Simulation summary

According to PBEsol, face-centered cubic Li has a lattice constant a of 4.320 Å, a density of 0.572 g/cm³ and a mean distance to the nearest neighbour of 3.055 Å. Experimentally, it has a = 4.41 Å (fcc, 77 K) and a density of 0.5445 g/cm³ (ccp, 78 K).

At the r2SCAN level, ordered Si₀.₅Ge₀.₂₅Sn₀.₂₅ [Fmm2, orthorhombic] (-1.5% uniaxial strain along [010]) shows a lattice constant a of 4.059 Å, a lattice constant b of 9.561 Å, a lattice constant c of 10.39 Å, a density of 4.077 g/cm³, a mean distance to the nearest neighbour of 2.443 Å and a shortest distance from Si to its first shell of neighbours of 2.382 Å.

At the PBEsol level, fluorite-type BaF₂ shows a lattice constant a of 6.164 Å, a density of 4.973 g/cm³, a mean distance to the nearest neighbour of 2.669 Å, a shortest distance from Ba to its first shell of neighbours of 2.669 Å and a longest distance from Ba to its first shell of neighbours of 2.669 Å. When it is measured, a = 6.2 Å (cF12) and the density is 4.89 g/cm³ (printed as specific gravity).

At the rev-vdW-DF2 level, SiC [P-6m2] shows a lattice constant a of 3.102 Å, a lattice constant c of 6.617 Å, a density of 2.415 g/cm³, a mean distance to the nearest neighbour of 1.791 Å, a shortest distance from Si to its first shell of neighbours of 1.791 Å and a longest distance from Si to its first shell of neighbours of 1.791 Å. In experiments on SiC (4H, P63mc), the density is 3.21 g/cm³.

According to PBEsol, Sc₂InN₃ [I4/mmm, tetragonal] has a lattice constant a of 3.202 Å, a lattice constant c of 13.68 Å, a density of 5.842 g/cm³, a mean distance to the nearest neighbour of 2.217 Å, a shortest distance from N to its first shell of neighbours of 2.194 Å and a longest distance from N to its first shell of neighbours of 2.349 Å.

At the PBEsol level, B2 RhAl (at 3 GPa) shows a lattice constant a of 2.958 Å, a density of 8.331 g/cm³, a mean distance to the nearest neighbour of 2.562 Å, a shortest distance from Al to its first shell of neighbours of 2.562 Å, a longest distance from Al to its first shell of neighbours of 2.562 Å and a change in volume of -1.351 %. When RhAl (CsCl type, Pm-3m) at ambient pressure is measured, a = 2.986 Å. When RhAl (Pm-3m) at ambient pressure is measured, the density is 8.1 g/cm³ (X-ray).

According to PBEsol, AlBN₂ [R3m, rhombohedral] (+0.8% biaxial strain in the (0001) plane) has a lattice constant a of 2.870 Å, a lattice constant c of 13.99 Å, a density of 3.285 g/cm³, a mean distance to the nearest neighbour of 1.647 Å, a shortest distance from B to its first shell of neighbours of 1.518 Å and a longest distance from B to its first shell of neighbours of 1.518 Å.

According to PBEsol, ordered Mg₀.₅Zn₀.₅O [P3m1, trigonal] has a lattice constant a of 3.267 Å, a lattice constant c of 5.130 Å, a density of 4.261 g/cm³, a mean distance to the nearest neighbour of 1.973 Å, a shortest distance from O to its first shell of neighbours of 1.965 Å and a longest distance from O to its first shell of neighbours of 1.989 Å.

According to r2SCAN, GaAlSb2 [P-4m2] (-1.2% biaxial strain in the (001) plane) has a lattice constant a of 4.308 Å, a lattice constant c of 6.215 Å, a density of 4.899 g/cm³, a mean distance to the nearest neighbour of 2.653 Å, a shortest distance from Ga to its first shell of neighbours of 2.651 Å and a longest distance from Ga to its first shell of neighbours of 2.651 Å.

According to PBEsol, body-centered cubic Ba (at 3 GPa) has a lattice constant a of 4.510 Å, a density of 4.971 g/cm³, a mean distance to the nearest neighbour of 3.906 Å, a shortest distance from Ba to its first shell of neighbours of 3.906 Å, a longest distance from Ba to its first shell of neighbours of 3.906 Å and a change in volume of -21.15 %. In the lab, Ba (bcc, Im-3m) at ambient pressure shows a density of 3.6 g/cm³. In the lab, Ba (α, bcc, Im-3m) at ambient pressure shows a = 5.023 Å (298 K).

At the PBEsol level, marcasite FeS₂ shows a lattice constant a of 4.366 Å, a lattice constant b of 5.331 Å, a lattice constant c of 3.343 Å, a density of 5.120 g/cm³ and a mean distance to the nearest neighbour of 2.191 Å. When it is measured, a = 4.445, b = 5.425, c = 3.386 Å (diffraction, on the paper's own axes) and the density is 4.92 g/cm³ (orthorhombic).

At the PBEsol level, rock-salt CaSe (at 6 GPa) shows a lattice constant a of 5.693 Å, a density of 4.286 g/cm³, a mean distance to the nearest neighbour of 2.846 Å, a shortest distance from Ca to its first shell of neighbours of 2.846 Å, a longest distance from Ca to its first shell of neighbours of 2.846 Å and a change in volume of -9.042 %. When CaSe (Fm-3m) at ambient pressure is measured, the density is 3.82 g/cm³. When CaSe (cF8, Fm-3m) at ambient pressure is measured, a = 5.92 Å.